According to SevenNet-l3i5 (machine-learned potential), Cu5Sn3 (space group P-6m2) has a formation energy of 0.11 eV/atom.

According to rev-vdW-DF2, MoSeTe (space group P3m1) (+1.5% shear strain between [11-20] and [0001]) has a mean distance to the nearest neighbour of 2.609 Å, a shortest distance from Te to its first shell of neighbours of 2.717 Å and a longest distance from Te to its first shell of neighbours of 2.723 Å.

According to MACE-MPA-0 (machine-learned potential), NiAg (space group R-3m) has a volume of 14.5 Å³/atom.

According to PET-OMat-S (machine-learned potential), lithium cobalt nickel carbide (Li2Co3Ni3C2) (space group P-4m2, tetragonal) (remark: without LO-TO splitting) has a highest zone-center phonon of 734 cm-1.

According to AM05, rock-salt VO (space group Fm-3m) (remark: not the ground state; doubtful) has a volume of 8.9 Å³/atom. In experiments on it, the volume is 8.74 Å³/atom (diffraction).

At the WC level, B20 NiSi (space group P213, cubic) shows a density of states within about 0.2 eV of the Fermi level of 0.347 states/eV per atom.

According to SCAN, intermetallic WRu3 (space group Pmmm, orthorhombic) has a density of states within about 0.2 eV of the Fermi level of 0.882 states/eV per atom and a mean Fermi velocity of 4.340 10⁵ m/s.

According to GGA-PBEsol, ZrS2 (space group Fd-3m) has a calculated smallest direct gap of 0.280 eV.

According to DFT-LDA, ordered Ga0.5Al0.5N (space group Cm, monoclinic) has an electron effective mass of 0.26 m_e.

At the DFT-LDA level, Y2HfSiO7 (space group Cm, monoclinic) (+0.5% uniaxial strain along [001]) shows an electron effective mass of 0.48 m_e.

According to r²SCAN, GeAs2S2Te2 (space group Imm2) has a longest distance from Ge to its first shell of neighbours of 2.226 Å.

According to SevenNet-l3i5 (machine-learned potential), rutile HfO2 (space group P42/mnm, tetragonal) has a volume of 12.7 Å³/atom. Experimentally, HfO2 (P21/c) has a volume of 11.53 Å³/atom (diffraction).

According to GGA-PBE, Al3BSb4 (space group P-43m) (-2% uniaxial strain along [001]) has a volume of 26.8 Å³/atom.

At the SevenNet-0 (machine-learned potential) level, ordered Sn0.625Ge0.375 (space group P-43m, cubic) shows a bulk modulus of 41 GPa.

At the GGA-PBE level, zirconium niobium nitride (ZrNbN2) (space group P4/mmm, tetragonal) (-3.6% biaxial strain in the (110) plane) (remark: without LO-TO splitting) shows a highest zone-center phonon of 625 cm-1.

At the PET-OMat-S+D3(BJ) (machine-learned potential) level, BiSb3S3Te3 (space group R3m, rhombohedral) shows a bulk modulus of 32 GPa.

According to PET-OMat-S (machine-learned potential), ordered W0.75Mo0.25O3 (space group Pmm2, orthorhombic) (+1.5% uniaxial strain along [001]) has a volume of 14.4 Å³/atom.

At the PBE+D3(BJ) level, Bi5SbSe4Te5 (space group Cm, monoclinic) shows a formation energy of -0.27 eV/atom.

At the PET-MAD-S 1.6+D3(BJ) (machine-learned potential) level, Li3BiSe3 (space group R3c) shows a bulk modulus of 26 GPa.

At the DFT-LDA level, In3P2As (space group P63mc, hexagonal) (remark: doubtful: the gap is so narrow that the bands may be inverted) shows a hole mass (harmonic mean over directions) of 0.064 m_e.

According to GGA-PBE, rhombohedral BiFeO3 (+1% biaxial strain in the (0001) plane) (remark: doubtful) has a hole mass (harmonic mean over directions) of 3.522 m_e.

At the GGA-PBEsol level, Nb4P2O (space group P-6m2, hexagonal) shows a density of states within about 0.2 eV of the Fermi level of 0.471 states/eV per atom.

According to PET-OMAD-S (machine-learned potential), ordered In0.5Al0.5As0.5Sb0.5 (space group R3m, rhombohedral) has a lowest optical phonon at the zone centre (negative if imaginary) of 43.12 cm⁻¹.

At the GGA-PBEsol level, RuCo2Si6 (space group P-3m1) (-3% uniaxial strain along [0001]) shows a mean transverse strain of 1.108 %.